First-principles data

1. Hf4AsGaN2 (P-6m2): PET-MAD-S 1.6 (machine-learned potential) shear modulus (Hill average) 112.5 GPa, Young's modulus (Hill average) 272.1 GPa, elastic constant C11 280.8 GPa, elastic constant C12 73.49 GPa, elastic constant C13 102.9 GPa, elastic constant C33 285.2 GPa
2. rutile tin dioxide (P42/mnm): r2SCAN meta-GGA shear modulus (Hill average) 98.08 GPa, Young's modulus (Hill average) 254.2 GPa, elastic constant C11 255.2 GPa, elastic constant C12 175.9 GPa, elastic constant C13 151.0 GPa, elastic constant C33 437.0 GPa; vs experiment: shear modulus 98 GPa (polycrystal, ultrasonic), Young's modulus 262 GPa (single crystal, Voigt-Reuss-Hill average of ultrasonic elastic constants), C11 261.7 GPa (single crystal), C12 177.2 GPa (cassiterite (rutile structure), 298 K), C13 155.5 GPa (cassiterite (rutile structure), 298 K), C33 449.6 GPa (cassiterite (rutile structure), 298 K)
3. AgCuHgPbTe4 (I-4): PET-OMat-S (machine-learned potential) shear modulus (Hill average) 11.40 GPa, Young's modulus (Hill average) 31.09 GPa, elastic constant C11 47.97 GPa, elastic constant C12 33.81 GPa, elastic constant C13 33.45 GPa, elastic constant C33 45.08 GPa
4. LuZnPO (R-3m): PET-OMat-S (machine-learned potential) shear modulus (Hill average) 57.90 GPa, Young's modulus (Hill average) 146.9 GPa, elastic constant C11 186.9 GPa, elastic constant C12 76.53 GPa, elastic constant C13 59.45 GPa, elastic constant C33 187.1 GPa
5. Li2CdSnSeSTe2 (Cm): DFT (PBEsol) shear modulus (Hill average) 12.12 GPa, Young's modulus (Hill average) 32.17 GPa, Poisson's ratio (Hill average) 0.327, longitudinal speed of sound in a polycrystal 3.200 km/s, transverse speed of sound in a polycrystal 1.621 km/s
6. MgTi2C (R3m): PET-OMat-S (machine-learned potential) shear modulus (Hill average) 50.58 GPa, Young's modulus (Hill average) 127.7 GPa, elastic constant C11 214.8 GPa, elastic constant C12 63.79 GPa, elastic constant C13 29.59 GPa, elastic constant C33 150.8 GPa
7. Rh7Sn (Fm-3m): DFT (PBEsol) shear modulus (Hill average) 136.2 GPa, Young's modulus (Hill average) 348.7 GPa, elastic constant C11 388.6 GPa, elastic constant C12 201.7 GPa, elastic constant C44 175.4 GPa, Poisson's ratio (Hill average) 0.280
8. Sr2AuSb (Fm-3m): r2SCAN meta-GGA shear modulus (Hill average) 24.25 GPa, Young's modulus (Hill average) 60.79 GPa, elastic constant C11 88.50 GPa, elastic constant C12 17.37 GPa, elastic constant C44 18.69 GPa
9. Y2VPO8 (I-4m2): PET-OMAD-S (machine-learned potential) shear modulus (Hill average) 54.85 GPa, Young's modulus (Hill average) 144.8 GPa, elastic constant C11 239.8 GPa, elastic constant C12 39.03 GPa, elastic constant C13 87.11 GPa, elastic constant C33 331.0 GPa
10. Sr4Zn (I4/m): PET-OMAD-S (machine-learned potential) shear modulus (Hill average) 5.53 GPa, Young's modulus (Hill average) 14.66 GPa, elastic constant C11 20.35 GPa, elastic constant C12 14.04 GPa, elastic constant C13 6.50 GPa, elastic constant C33 32.41 GPa
11. Sc5Y3N8 (P4mm): PET-MAD-S 1.6 (machine-learned potential) shear modulus (Hill average) 140.1 GPa, Young's modulus (Hill average) 326.9 GPa, elastic constant C11 348.6 GPa, elastic constant C12 71.50 GPa, elastic constant C13 70.11 GPa, elastic constant C33 350.5 GPa
12. CoPSe (cobalt phosphoselenide) (Pmn21): MACE-MPA-0 (machine-learned potential) shear modulus (Hill average) 82.40 GPa, Young's modulus (Hill average) 207.1 GPa, Poisson's ratio (Hill average) 0.257, longitudinal speed of sound in a polycrystal 6.364 km/s, transverse speed of sound in a polycrystal 3.641 km/s, elastic Debye temperature 488.0 K
13. In7P3AsSb3 (R3m): DFT (PBEsol) shear modulus (Hill average) 23.67 GPa, Young's modulus (Hill average) 61.68 GPa, elastic constant C11 86.86 GPa, elastic constant C12 37.13 GPa, elastic constant C13 30.56 GPa, elastic constant C33 98.59 GPa
14. SrGdO4 (Cm): MACE-MPA-0 (machine-learned potential) shear modulus (Hill average) 28.44 GPa, Young's modulus (Hill average) 75.43 GPa, Poisson's ratio (Hill average) 0.326, longitudinal speed of sound in a polycrystal 4.490 km/s, transverse speed of sound in a polycrystal 2.280 km/s, elastic Debye temperature 304.3 K
15. AlVO4 (aluminum vanadate) (Cmcm): PET-OMAD-S+D3(BJ) (machine-learned potential) shear modulus (Hill average) 89.74 GPa, Young's modulus (Hill average) 213.3 GPa, highest zone-centre vibration of the computed cell 976.0 cm⁻¹, Poisson's ratio (Hill average) 0.188, longitudinal speed of sound in a polycrystal 7.918 km/s, transverse speed of sound in a polycrystal 4.906 km/s
16. Hf2TaC3 (I4/mmm): PET-OMAD-S (machine-learned potential) shear modulus (Hill average) 172.4 GPa, Young's modulus (Hill average) 422.2 GPa, elastic constant C11 470.9 GPa, elastic constant C12 203.1 GPa, elastic constant C13 89.31 GPa, elastic constant C33 592.7 GPa
17. CaZrP2O8 (C2/m): DFT (PBEsol) shear modulus (Hill average) 44.79 GPa, Young's modulus (Hill average) 109.8 GPa, Poisson's ratio (Hill average) 0.226, longitudinal speed of sound in a polycrystal 6.118 km/s, transverse speed of sound in a polycrystal 3.642 km/s
18. HfPb2GeO8 (Cmm2): PET-OMAD-S (machine-learned potential) shear modulus (Hill average) 71.27 GPa, Young's modulus (Hill average) 187.7 GPa, Poisson's ratio (Hill average) 0.317, longitudinal speed of sound in a polycrystal 5.485 km/s, transverse speed of sound in a polycrystal 2.842 km/s, elastic Debye temperature 408.7 K
19. V3Pt5 (Amm2): PET-OMat-S (machine-learned potential) shear modulus (Hill average) 102.0 GPa, Young's modulus (Hill average) 265.6 GPa, Poisson's ratio (Hill average) 0.302, longitudinal speed of sound in a polycrystal 4.738 km/s, transverse speed of sound in a polycrystal 2.523 km/s, elastic Debye temperature 343.2 K
20. BaSrCa2Au4Ag4 (C2/m): PET-OMat-S (machine-learned potential) shear modulus (Hill average) 13.94 GPa, Young's modulus (Hill average) 37.92 GPa, highest zone-centre vibration of the computed cell 168.1 cm⁻¹, energy of mixing from BaCaAu2Ag2 and SrCaAu2Ag2 in the P-3m1 structure 2.963 meV/atom, Poisson's ratio (Hill average) 0.360, longitudinal speed of sound in a polycrystal 2.798 km/s
21. InGa2AlSb4 (Amm2): MACE-MPA-0 (machine-learned potential) shear modulus (Hill average) 22.99 GPa, Young's modulus (Hill average) 59.29 GPa, Poisson's ratio (Hill average) 0.290, Vickers hardness (empirical estimate) 3.471 GPa, longitudinal speed of sound in a polycrystal 3.905 km/s, transverse speed of sound in a polycrystal 2.125 km/s
22. K2ThAu2Te4 (C2/m): PET-MAD-S 1.6 (machine-learned potential) (remark: doubtful: the cell is unstable against strain in DFT) shear modulus (Hill average) 7.50 GPa, Young's modulus (Hill average) 19.81 GPa, Poisson's ratio (Hill average) 0.320, longitudinal speed of sound in a polycrystal 2.115 km/s, transverse speed of sound in a polycrystal 1.089 km/s, elastic Debye temperature 110.5 K
23. PdAl4Si (P4/mmm): PET-OMat-S (machine-learned potential) shear modulus (Hill average) 26.98 GPa, Young's modulus (Hill average) 73.62 GPa, elastic constant C11 123.1 GPa, elastic constant C12 79.80 GPa, elastic constant C13 74.54 GPa, elastic constant C33 112.6 GPa
24. Ba2GaSbO6 (Fm-3m): PET-OMAD-S (machine-learned potential) shear modulus (Hill average) 87.67 GPa, Young's modulus (Hill average) 219.0 GPa, elastic constant C11 228.5 GPa, elastic constant C12 104.0 GPa, elastic constant C44 110.3 GPa, Poisson's ratio (Hill average) 0.249